Computed values

* Cu (Fm-3m): PET-OMat-S (machine-learned potential) volume 11.8 Å³/atom; vs observed: volume = 11.83 Å³/atom (diffraction)
* WC-type hafnium mononitride: PET-OMAD-S (machine-learned potential) volume 11.7 Å³/atom; vs observed: HfN (Fm-3m): volume = 11.53 Å³/atom (diffraction)
* rock salt silver(I) bromide: PBE+D3 volume 24.1 Å³/atom; vs observed: volume = 24.07 Å³/atom (diffraction)
* antifluorite Rb2S (Fm-3m): CHGNet 0.3.0 (machine-learned potential) volume 39.8 Å³/atom; vs observed: volume = 37.31 Å³/atom (diffraction)
* orthorhombic Hf4CO3 (Pmmm): PBE volume 12.1 Å³/atom
* In2SbAs (P-4m2): SevenNet-0 (machine-learned potential) volume 33.0 Å³/atom
* cubic aluminium (Al) (Fm-3m): EAM (force field) volume 16.6 Å³/atom; vs observed: volume = 16.60 Å³/atom (diffraction)
* Ga3AlP3Sb (P3m1), -3% biaxial strain in the (10-10) plane: GFN1-xTB (tight binding) volume 22.5 Å³/atom
* orthorhombic Ta8C3N5 (Pmm2), Pmm2-type order, 46% pairs of dissimilar atoms: PBE volume 11.0 Å³/atom
* cubic caesium germanium iodide: PBEsol volume 40.5 Å³/atom; vs observed: CsGeI3 (R3m): volume = 42.79 Å³/atom (293 K, diffraction)
* AlB7N8 (Cm): PBE+D3(BJ) volume 9.5 Å³/atom
* orthorhombic AgAu7 (Pmmm): PBE+D3(BJ)+SOC volume 17.1 Å³/atom